Computed values

GFN1-xTB (tight binding) predicts that GeTi3O8 (space group P312) has a lowest zone-centre optic mode frequency (negative when imaginary) of -33.85 cm-1. DFT-PBE gives MoWO5 (molybdenum tungsten oxide) (space group I4mm) (under 8 GPa) a mean atomic volume of 16.9 Å^3/atom. PET-OMat-S (machine-learned potential) gives TaNbMo2C2 (tantalum niobium molybdenum carbide) (space group P3m1) (ordered, space group P3m1, 10% unlike pairs) an E_form of -0.36 eV atom⁻¹. vdW-DF-cx gives intermetallic W4Pt3 (space group Fmm2) (using the W4Ag3 cell parameters) a density of electronic states g(E) within roughly 0.2 eV on either side of the Fermi level of 0.783 states/eV per atom. SevenNet-0 (machine-learned potential) gives intermetallic Pd2CoNi (space group P-6m2) an elastic stiffness constant C44 of 41.86 GPa, a Poisson's ratio from the Hill-averaged bulk and shear moduli of 0.360, a polycrystalline longitudinal elastic wave velocity vl of 4.669 km s⁻¹, a speed of sound (shear waves, polycrystal) of 2.184 km s⁻¹ and a Debye temperature ΘD from the average sound velocity of 307.2 K. DFT-PBE predicts that a nanosheet of NiI2 (nickel iodide) has a calculated bandgap of 0.42 eV. PBE+D3(BJ) gives Mo2Se3Te (space group P3m1) (+1% (0001) biaxial strain) (remark: without LO-TO splitting) a highest Γ-point phonon frequency of 339 cm-1. DFT-PBEsol gives Ba2LaTaO6 (barium lanthanum tantalum oxide) (space group C2/m) a calculated bandgap of 3.57 eV. DFT-PBEsol predicts that intermetallic Na8Al3InPb4 (space group P-6m2) has a density of electronic states g(E) within roughly 0.4 eV on either side of the Fermi level of 0.448 states/eV per atom. r2SCAN+rVV10 gives Ga2NSb (space group P3m1) (remark: doubtful) an average Fermi velocity of 4.945 10⁵ m/s. DFT-PBE gives KNbSe2 (potassium niobium selenide) (space group P63/mmc) (-2% (0001) biaxial strain) a lattice strain Δd/d0 of the (0001) planes of 0.949 %. DFT-PBE predicts that a nanosheet of CuAlI4 (copper aluminum iodide) (strained +0.5% along both in-plane axes) has a me* of 0.64 m_0. When ZrSiO4 (I41/amd) is measured, the volume is 10.97 Å³/atom (diffraction). optB86b-vdW predicts that ZrSiO4 (zirconium silicate) (space group F-43m) has a mean atomic volume of 23.6 Å^3/atom. PET-MAD-S 1.6 (machine-learned potential) predicts that CuPt-ordered In2SbAs (space group R3m) has a lowest zone-centre optic mode frequency (negative when imaginary) of 39.18 cm-1. DFT (LDA) gives Ag4Cl3Br (space group P4/mmm) (remark: doubtful: it includes the strain energy of another functional's geometry) an E_form of -0.34 eV atom⁻¹. DFT-PBE predicts that CuAlSSe (space group R3m) ((11-20) in-plane biaxial strain of -2.25%, no out-of-plane cell relaxation) has a lowest zone-centre optic mode frequency (negative when imaginary) of 53.21 cm-1. In the lab, WSe2 (P63/mmc) shows a volume of 20.26 Å³/atom (diffraction). r2SCAN+rVV10 predicts that 2H-tungsten diselenide has a mean atomic volume of 20.8 Å^3/atom. HSEsol gives AgAlSSe (space group R3m) (-3% (0001) biaxial strain) a calculated lowest direct bandgap of 0.700 eV. DFT-PBEsol predicts that MoP2 (space group P63/mmc) has a density of electronic states g(E) within roughly 0.4 eV on either side of the Fermi level of 0.743 states/eV per atom. WC predicts that InBP2 (space group P-4m2) ((001) in-plane biaxial strain of +4.5%, no out-of-plane cell relaxation) has a density of electronic states g(E) within roughly 0.2 eV on either side of the Fermi level of 0.051 states/eV per atom. DFT-PBEsol gives BaSrNb2O6 (barium strontium niobium oxide) (space group Fm-3m) a density of electronic states g(E) within roughly 0.2 eV on either side of the Fermi level of 0.244 states/eV per atom. Experiment gives RbBr (rocksalt, Fm-3m) at ambient pressure a band gap of 7.4 eV. HSE06@PBE gives B1 rubidium bromide (under 1 GPa) a calculated lowest direct bandgap of 5.536 eV. PW91 gives Ru7Si4 (ruthenium silicide) (space group P-6m2) a mean atomic volume of 14.4 Å^3/atom. DFT-PBE predicts that Ta4WS8 (tantalum tungsten sulfide) (space group P-3m1) has a density of electronic states g(E) within roughly 0.4 eV on either side of the Fermi level of 0.463 states/eV per atom.